Computed values

In experiments on unstrained BN (F-43m), the electronic permittivity is 4.5. r²SCAN gives w-boron nitride (+3% uniaxial strain along [0001]) a lowest optical phonon frequency at Γ (imaginary shown as negative) of 479.7 cm⁻¹ and a mean clamped-ion dielectric constant of 4.519. PBE gives Fe5NiO8 in R-3m (remark: not the ground state; doubtful) a density of states within about 0.4 eV of the Fermi energy of 0.697 states/eV per atom, a near-EF spin polarization of -92.91 % and a maximum local spin moment of 3.485 Bohr magnetons. Measurements on Al0.2Ga0.8N (alloy, wurtzite, P63mc) find a band gap of 3.88 eV (film, 295 K, optical transmission). HSEsol gives Ga4AlN5 in I-4m2 a computed direct gap Eg,dir of 3.131 eV. TPSS predicts that Hf3ZrSe8 in P-4m2 (remark: doubtful: the gap is so narrow that the bands may be inverted) has an electron effective mass m* of 0.46 m₀.